First-principles data

Crystal  Symmetry  System  Method  Remark  Result  experiment
monoclinic Cd1 I1 Sb1  P21/m  isolated sheet, 2L  HISS+SOC  -  calculated smallest direct gap 1.023 eV  -
monoclinic As2 Au1 In1 (010) surface  C2/m  3.7 Å slab  HISS  -  calculated smallest direct gap 0.804 eV  -
monoclinic Ag1 Cd2 Ga1 Se4  Cm  -  HSE03  -  calculated smallest direct gap 0.490 eV  Ag1 Cd2 Ga1 Se4 (Pmn21): band gap 1.7 eV (293 K, optical absorption edge)
orthorhombic ordered Hg0.5Zn0.5Se (100) surface  Pna21  10.7 Å slab  HSE  -  calculated smallest direct gap 1.671 eV  -
orthorhombic ordered In0.2Al0.8P0.4As0.6 (100) surface  Imm2  8.0 Å slab  HSE  -  calculated smallest direct gap 1.992 eV  -
ZrNiGe half-Heusler  -  -  r²SCAN  -  calculated smallest direct gap 1.289 eV  -
trigonal ordered AlAs0.5Sb0.5 (11-20) surface  P3m1  8.3 Å slab  HSE12  -  calculated smallest direct gap 2.106 eV  -
monoclinic Cs2 H5 N1 (010) surface  Cm  6.6 Å slab  HSE  -  calculated smallest direct gap 3.324 eV  -
monoclinic Ba2 Li2 S5 Zr1 (010) surface  C2/m  8.0 Å slab  HSE  -  calculated smallest direct gap 3.075 eV  -
monoclinic Rb2 Se4 Sn2 Sr1  C2/m  -  r²SCAN  -  calculated smallest direct gap 1.049 eV  -
rhombohedral Ag3 Au1 Se2  R32  -  r²SCAN  doubtful: the gap is so narrow that the bands may be crossed or inverted  calculated smallest direct gap 0.689 eV  Ag3 Au1 Se2 (I4132): band gap 0.9 eV (powder, diffuse reflectance)
rhombohedral Be1 S2 Se2 Zn3 (11-20) surface  R3m  9.5 Å slab  GGA-PBEsol  -  calculated smallest direct gap 2.390 eV  -
monoclinic Ru1 Se1 Te1 (010) surface  P21/c  12.3 Å slab  HISS+SOC  -  calculated smallest direct gap 1.571 eV  -
tetragonal Mg1 Na2 Se4 Sn1  I-4  -  MS1  -  calculated smallest direct gap 2.265 eV  -
YNbO4  P2/c  (010) surface, 5.4 Å film  HSE  -  calculated smallest direct gap 5.521 eV  bulk YNbO4 (monoclinic fergusonite, C2/c): band gap 4.55 eV (powder, UV-vis diffuse reflectance)
Mg3Hg2Se5  I-4m2  (100) surface, 6.4 Å film  HSE  -  calculated smallest direct gap 1.866 eV  -
trigonal Hg3 S2 Se1 (11-20) surface  P3m1  6.3 Å slab  r²SCAN  -  calculated smallest direct gap 1.046 eV  -
InGa2AsSb2  Imm2  (100) surface, 8.6 Å film  WC  -  calculated smallest direct gap 0.879 eV  -
rhombohedral Bi2 Pb1 Po4  R-3m  -  HISS  -  calculated smallest direct gap 0.361 eV; hole mass (harmonic mean over directions) 0.082 m_e  -
CaThI6  C2/m  -  r²SCAN  -  calculated smallest direct gap 3.167 eV  -
monoclinic Al2S3 (dialuminum trisulfide)  C2/m  (100) surface plane, 14.9 Å slab  GW (G0W0@r2SCAN)  -  calculated smallest direct gap 3.554 eV  bulk Al2S3 (α, P61): band gap 4.1 eV (300 K)
orthorhombic Br1 F1 O1 Sn2 (110) surface  Cmme  7.7 Å slab  DFT-LDA  -  calculated smallest direct gap 1.772 eV  -
rutile magnesium difluoride  -  -  r2SCAN+D4  -  calculated smallest direct gap 8.119 eV  band gap 12.0 eV
cubic Li1 Pb1 Rh1 Zr1 (110) surface  F-43m  9.2 Å slab  HISS+SOC  -  calculated smallest direct gap 0.266 eV  -
monoclinic N1 O3 Sc3 (010) surface  P21/m  6.3 Å slab  DFT-LDA  -  calculated smallest direct gap 2.746 eV  -
monoclinic Ga6 S1 Se1 Te4  Cm  -  rev-vdW-DF2  -  calculated smallest direct gap 0.917 eV  -
monoclinic ordered Hf0.6Zr0.4SSe  Cm  isolated sheet, 2L  HSE06+D3(BJ)  -  calculated smallest direct gap 1.421 eV  -
Ba2 S3 Sr1  -  (100)-oriented slab, ~11 Å slab cut parallel to the {110} planes of the cubic parent structure  mBEEF  -  calculated smallest direct gap 2.369 eV  -
Sr2In2O5  C2/m  (100) surface, 19.2 Å film  HSE  -  calculated smallest direct gap 3.252 eV  -
In5NP3As  R3m  (11-20) surface, 6.1 Å film  HSE  -  calculated smallest direct gap 1.498 eV  -
monoclinic ordered Hf0.5Ti0.5Se1.5Te0.5  Pm  isolated sheet, 2L  HISS  doubtful  calculated smallest direct gap 0.395 eV  -
monoclinic Ba3WO6 (tribarium tungstate)  C2/m  (010) surface plane, 12.1 Å slab  r²SCAN  -  calculated smallest direct gap 3.297 eV  -